Calculated properties

Within hybrid DFT (HSE06), InGaSe<sub>3</sub> (P-3m1, #164) is found to have a calculated band-gap energy of 0.76 eV.
When CuFeO2 (R-3m) is measured, the band gap is 1.15 eV (optical). delafossite copper(I) ferrite (R-3m, #166) was studied in r²SCAN+U, where its calculated band-gap energy equals 0.93 eV.
Within DFT (r2SCAN), Rh3Si2Te4 (P21/c) is found to have a calculated band-gap energy of 0.00 eV.
Within r²SCAN+rVV10, MnBrCl (P2<sub>1</sub>/c, #14) is found to have a calculated band-gap energy of 3.15 eV.
Within DFT (r2SCAN), CaSm2SnC (P4/mmm) (remark: 4f levels left out) is found to have a calculated band-gap energy of 0.00 eV.
Within hybrid DFT (HSE06), Y2GeCl2 (R-3m) is found to have a calculated band-gap energy of 0.49 eV.
A-type thulium monosilicate was studied in B3LYP (remark: 4f levels left out), where its calculated band-gap energy equals 6.66 eV.
Within hybrid DFT (HSE06), Li7Mg2Ga7O16 (P2/m) is found to have a calculated band-gap energy of 5.56 eV.
SrSn<sub>3</sub>S<sub>4</sub> (Cm, #8) was studied in hybrid DFT (HSE06), where its calculated band-gap energy equals 1.70 eV.
Within hybrid DFT (HSE06), Cs<sub>2</sub>SnO<sub>2</sub> (P2<sub>1</sub>/c, #14) is found to have a calculated band-gap energy of 2.76 eV.
Within hybrid DFT (HSE06), TaS<sub>2</sub>Cl<sub>2</sub> (P-1, #2) is found to have a calculated band-gap energy of 2.40 eV.
Within hybrid DFT (HSE06), delafossite CuCoO2 (R-3m) is found to have a calculated band-gap energy of 2.45 eV.
Within hybrid DFT (HSE06), Ca<sub>2</sub>Ti<sub>2</sub>O<sub>5</sub>Cl<sub>2</sub> (I4/mmm, #139) is found to have a calculated band-gap energy of 3.65 eV.
TlScF<sub>4</sub> (C2/c, #15) was studied in DD-r²SCANH with spin-orbit coupling, where its calculated band-gap energy equals 6.72 eV.
Within DFT (r2SCAN), DyCo2NiB2 (Cmmm) (remark: 4f levels left out) is found to have a calculated band-gap energy of 0.00 eV.
Au<sub>2</sub>ZrGa (Fm-3m, #225) was studied in DFT (r2SCAN), where its calculated band-gap energy equals 0.00 eV.
Within hybrid DFT (HSE06), HgAl2Te4 (I-4) is found to have a calculated band-gap energy of 1.96 eV.
NaLiAl2O4 (R-3m) was studied in DFT (r2SCAN), where its calculated band-gap energy equals 6.41 eV.
Within hybrid DFT (HSE06), orthorhombic perovskite caesium calcium iodide is found to have a calculated band-gap energy of 5.07 eV.
Within r²SCAN+rVV10, CsInS<sub>2</sub> (C2/c, #15) is found to have a calculated band-gap energy of 2.91 eV.
Within hybrid DFT (HSE06), Na<sub>4</sub>Lu<sub>3</sub>ScO<sub>8</sub> (C2, #5) is found to have a calculated band-gap energy of 5.90 eV.
Within DD-r²SCANH, KCl3 (Pnma) is found to have a calculated band-gap energy of 5.38 eV.
Measurements on LaNbO4 (C2/c) find a band gap of 4.35 eV (monoclinic fergusonite, powder, UV-vis diffuse reflectance). Within DD-r²SCANH with spin-orbit coupling, fergusonite LaNbO4 (C2/c) is found to have a calculated band-gap energy of 6.26 eV.
anhydrite (CaSO4) (Cmcm) was studied in DD-r²SCANH, where its calculated band-gap energy equals 10.61 eV.
Within r²SCAN+rVV10, PtIrCl8 (C222) is found to have a calculated band-gap energy of 1.34 eV.
Within evGW0, Li<sub>5</sub>SiN<sub>3</sub> (C2/m, #12) is found to have a calculated band-gap energy of 4.38 eV.
In experiments on Cu3VS4 (P-43m), the band gap is 1.3 eV (infrared absorption edge). Within DD-r²SCANH with spin-orbit coupling, sulvanite (Cu<sub>3</sub>VS<sub>4</sub>) is found to have a calculated band-gap energy of 2.12 eV.
NaNbF6 (R-3) was studied in DD-r²SCANH with spin-orbit coupling, where its calculated band-gap energy equals 11.99 eV.
TiGe<sub>2</sub>N<sub>4</sub> (P-3m1, #164) was studied in hybrid DFT (HSE06), where its calculated band-gap energy equals 1.84 eV.
Within DFT (r2SCAN), CsBaBiF<sub>6</sub> (Cmcm, #63) is found to have a calculated band-gap energy of 5.03 eV.
K<sub>2</sub>Pd<sub>4</sub>In<sub>3</sub> (P-3m1, #164) was studied in r²SCAN+rVV10, where its calculated band-gap energy equals 0.00 eV.
As measured, ZnS (F-43m) has a band gap of 3.7 eV (sphalerite, 0 K). zinc-blende ZnS (F-43m, #216) was studied in hybrid DFT (HSE06), where its calculated band-gap energy equals 3.43 eV.